Computed values

rhombohedral Sn2Si3Ge5 [R3m], -1.5% biaxial strain in the (11-20) plane
functional: GFN1-xTB (tight binding)
mean atomic volume: 24.6 Å³/atom

Cu2PbO2 [C2/c], -0.75% biaxial strain in the (010) plane
functional: SevenNet-0 (machine-learned potential)
mean atomic volume: 15.4 Å³/atom
experiment: unstrained Cu2PbO2 (C2/c): volume = 15.08 Å³/atom (diffraction)

epsilon-Bi2O3 [Pccn]
functional: CHGNet 0.3.0 (machine-learned potential)
remark: doubtful: it relaxed to a cell whose proportions differ from the given one's by over 8%
mean atomic volume: 17.3 Å³/atom
experiment: volume = 17.62 Å³/atom (293 K, diffraction)

rhombohedral TaNb5P6 [R32], at 3 GPa
functional: BLYP
mean atomic volume: 16.6 Å³/atom

hcp Cu [P63/mmc], started as P-3m1
functional: PBE
mean atomic volume: 12.1 Å³/atom
experiment: Cu (Fm-3m): volume = 11.81 Å³/atom (diffraction)

rhombohedral TiCoNiSi3 [R3m], -1% biaxial strain in the (0001) plane
functional: PBE
mean atomic volume: 13.7 Å³/atom

rhombohedral Au2O3I [R-3m], at 8 GPa
functional: PBEsol
mean atomic volume: 15.4 Å³/atom

rhombohedral HfTiO4 [R-3m]
functional: PBE
mean atomic volume: 10.2 Å³/atom

monoclinic ZrW2TiSi4 [Pm], -0.75% biaxial strain in the (001) plane
functional: MACE-MPA-0 (machine-learned potential)
remark: doubtful: it relaxed to a cell whose proportions differ from the given one's by over 8%
mean atomic volume: 14.9 Å³/atom

trigonal Sc3In2AlN6 [P3m1]
functional: PET-MAD-S 1.6 (machine-learned potential)
mean atomic volume: 14.1 Å³/atom

orthorhombic SnSi2O6 [C222], +0.8% biaxial strain in the (001) plane
functional: MACE-MPA-0 (machine-learned potential)
mean atomic volume: 16.6 Å³/atom

Mg2GeSiO6 [Cc], -2.4% biaxial strain in the (010) plane
functional: SevenNet-0 (machine-learned potential)
mean atomic volume: 10.6 Å³/atom